LaSeCl in Pmmn, in the YSeCl lattice by DD-r2SCANH -> computed minimum direct band gap 3.206 eV
Y2SnGeO7 in Cm by r2SCANh -> computed minimum direct band gap 5.113 eV
HgI in I4/mmm, at 2 GPa by evGW@r2SCAN -> computed minimum direct band gap 2.986 eV
CS2 in Pbcn by GW (G0W0 from HSE06) -> computed minimum direct band gap 6.273 eV
BeAu2SiTe4 in I-42m by HSE06 (remark: doubtful) -> computed minimum direct band gap 0.299 eV
Sr2Ca2AsBiO in I4mm, on the lattice of Sr2Ca2SbBiO by HSE06 -> computed minimum direct band gap 1.692 eV
In5AlAs6 in Pm by r2SCANh -> computed minimum direct band gap 0.856 eV
C13H10N4O5 in C2, +3% (010) biaxial strain by HSE06+D3 -> computed minimum direct band gap 3.110 eV, strain energy 0.765 meV per atom, average in-plane stress (σ_xx + σ_yy)/2 (tensile > 0) 0.794 GPa
SiCl4 in I-43m, in the SiBr4 lattice by M06-2X -> computed minimum direct band gap 10.10 eV, median optical transition energy 15.36 eV
ZnPb4S3Se2 in I4/mmm by HISS+SOC -> computed minimum direct band gap 1.265 eV
Al2AsSb in R3m, in the Ga2AsSb lattice by LDA -> computed minimum direct band gap 0.804 eV
Tl3SeO4F in I4/mcm, -1.2% uniaxial strain parallel to [001] by HSE06@PBE -> computed minimum direct band gap 4.147 eV
ScAl4N5 in Immm, -1.2% biaxial strain in the (001) plane by HSE06 -> computed minimum direct band gap 3.211 eV, median optical transition energy 10.16 eV [experiment: Al0.8Sc0.2N (alloy, P63mc): band gap 5.0 eV (film, absorption edge from spectroscopic ellipsometry)]
HgCN2 in P21/c, -1.5% biaxial (001) strain at constant perpendicular cell length by HSE06 -> computed minimum direct band gap 3.167 eV, median optical transition energy 7.663 eV
Ga6AsP5 in C222 by evGW@r2SCAN -> computed minimum direct band gap 2.221 eV
PbS in P63mc, +2% biaxial (0001) strain at constant perpendicular cell length by HSE06 -> computed minimum direct band gap 0.766 eV [experiment: unstrained PbS (rocksalt, Fm-3m): smallest direct gap 0.41 eV (300 K, direct)]
Li2Au2SeS in C2/m, +1% biaxial (010) strain at constant perpendicular cell length by r2SCAN -> computed minimum direct band gap 1.815 eV
B-Ta2O5, +2.25% axial strain along [100] at fixed cross-section by HSE06 -> computed minimum direct band gap 4.647 eV, strain energy 5.705 meV per atom, σ (uniaxial, tension positive) 7.146 GPa [experiment: unstrained Ta2O5 (Amm2): band gap 4.0 eV (powder, diffuse reflectance)]
BiOBr, ultrathin sheet by r2SCAN -> computed minimum direct band gap 3.353 eV
C5H8F4N2O in C2/c, +1.5% (001) biaxial strain by DD-r2SCANH -> computed minimum direct band gap 9.440 eV
SrMoTeO6 in P312 by LDA+U -> computed minimum direct band gap 1.577 eV
C28H26N4S4 in P-1 by r2SCAN+rVV10 -> computed minimum direct band gap 0.916 eV
Hg8S6TeSe in Pm by HSE06 -> computed minimum direct band gap 0.240 eV
Ruddlesden-Popper Ba2ZrO4 in I4/mmm, +1.5% shear strain between [001] and [100] by LDA -> computed minimum direct band gap 3.089 eV
MgSe in R-3m by B3LYP -> computed minimum direct band gap 3.891 eV [experiment: MgSe (zinc blende, F-43m): band gap 4.05 eV (300 K)]
AgAlSe2 in P-4m2, -3% (001) biaxial strain by HSEsol -> computed minimum direct band gap 1.805 eV, median optical transition energy 6.434 eV [experiment: unstrained AgAlSe2 (I-42d): band gap 2.55 eV]
LuGaB2O6 in R-3, +3% biaxial (0001) strain at constant perpendicular cell length by HSE06 -> computed minimum direct band gap 6.380 eV
SnHgS2 in P3m1 by HSE06 -> computed minimum direct band gap 1.275 eV
N in R-3c, P = 2 GPa by HSE06+D3 -> computed minimum direct band gap 8.964 eV [experiment: N2 (Pa-3): optical gap 8.5 eV (film, 6 K, VUV absorption)]
chrysene (C18H12), P = 1 GPa by LDA -> computed minimum direct band gap 2.385 eV [experiment: C18H12 (C2/c) at ambient pressure: optical gap 3.3 eV (20 K, transmission EELS)]
C16H11BrO in P21/c, P = 3 GPa by HSE06+D3 -> computed minimum direct band gap 2.499 eV, directional harmonic mean hole mass ⟨1/m_h*⟩⁻¹ 2.535 m₀
MgZnO2 in R-3m by PBEsol+D3(BJ) -> computed minimum direct band gap 2.934 eV [experiment: MgZnO2 (alloy, P63mc): band gap 4.5 eV (film)]